When Al7NiRh2Cu4 (C2/m) (on the lattice of Ru4Rh2NiAl7) is calculated with HSE, the electronic density of states near the Fermi level (within about 0.4 eV) is 0.235 states/eV per atom.

We ran HSE on LaBaNO (R3m) and found that its ΔE_f is -1.98 eV/atom.

We ran SCAN+rVV10 on La4Se3 (R-3m) and found that its electronic density of states near the Fermi level (within about 0.2 eV) is 0.850 states/eV per atom.

When tin ditelluride (P6_3mc) is calculated with LDA, the average volume per atom is 29.3 Å³ per atom.

We ran SevenNet-0 (machine-learned potential) on ordered In0.5Al0.5P0.5As0.5 (P3m1) and found that its average volume per atom is 24.8 Å³ per atom.

We ran GGA-PBEsol on Hg2PbTe3 (P-3m1) (at 3 GPa) and found that its electronic density of states near the Fermi level (within about 0.2 eV) is 0.332 states/eV per atom.

We ran MACE-MPA-0 (machine-learned potential) on CrZr2HfC4 (P1) (Cm order) and found that its average volume per atom is 11.8 Å³ per atom.

When Sb4S3 (R-3m) (-2% biaxial strain in the (0001) plane) is calculated with rev-vdW-DF2, the average volume per atom is 25.8 Å³ per atom.

When CrO (P-62m) is calculated with LAK (remark: not the ground state), the total magnetic moment per atom is 1.81 μB per atom.

We ran GAM on CaAgAs (P-6m2) and found that its ΔE_f is -0.34 eV/atom.

We ran OFR2 on GaCoRuZr (P4/nmm) (remark: doubtful) and found that its maximum local spin moment is 0.439 μB.

We ran MACE-MPA-0 (machine-learned potential) on Cs5AuO2Se (P4/mmm) and found that its average volume per atom is 38.9 Å³ per atom.

When ordered Hg0.6Zn0.4S (I-4m2) (+1% uniaxial strain along [001]) is calculated with optB88-vdW, the theoretical smallest direct gap is 0.338 eV.

We ran GAM on Ga2BN3 (Imm2) and found that its direction-averaged hole mass m_h (harmonic mean) is 0.468 mₑ.

We ran HSE on dicobalt boride (I4/mcm) (at 5 GPa) and found that its electronic density of states near the Fermi level (within about 0.2 eV) is 0.192 states/eV per atom, its spin polarisation of the electronic states near the Fermi level is -22.41 % and its maximum local spin moment is 1.644 μB. Experiment gives Co2B (tetragonal CuAl2-type, I4/mcm) at ambient pressure an ordered moment of 0.8 μB (for Co).

When strontia (P6_3/mmc) is calculated with r²SCAN (remark: doubtful), the Poisson's ratio (Hill) is 0.346 and the longitudinal wave velocity of the polycrystalline aggregate is 5.107 km s⁻¹. Experiment gives SrO (Fm-3m) a Poisson's ratio of 0.212 (300 K, Hill average of single-crystal elastic constants). Experiment gives SrO (rock salt, Fm-3m) a longitudinal speed of sound of 5.77 km/s (polycrystal).

We ran r2SCAN+D3(BJ) on I2Br (C2) (+0.5% uniaxial strain along [100]) and found that its CBM effective mass is 0.77 mₑ.

When BaSr3O8 (Fmmm) (-1% uniaxial strain along [001]) is calculated with vdW-DF, the strain-induced change in total energy is 0.902 meV per atom and the uniaxial stress σ (positive in tension) is -1.738 GPa.

When V2Ca3O7 (I4/mmm) (on the lattice of Sr3V2O7) is calculated with SOGGA11, the total magnetic moment per atom is 0.02 μB per atom.

When MoNbSi (Pnma) (at 15 GPa) is calculated with GGA-PBEsol, the average volume per atom is 14.4 Å³ per atom.

When CrCo3 (P63/mmc) is calculated with MEAM (force field), the average volume per atom is 11.1 Å³ per atom.

When WLi8Se3O16 (P2) is calculated with LDA (remark: doubtful), the direction-averaged hole mass m_h (harmonic mean) is 3.558 mₑ.

When ordered In0.25Al0.75S (P6_3mc) (+2% biaxial strain in the (0001) plane) is calculated with rev-vdW-DF2, the strain-induced change in total energy is 6.515 meV per atom and the average of the two in-plane principal stresses (tension taken as positive) is 2.279 GPa.

When Zr4RuCo (I422) is calculated with r²SCAN, the average volume per atom is 19.4 Å³ per atom.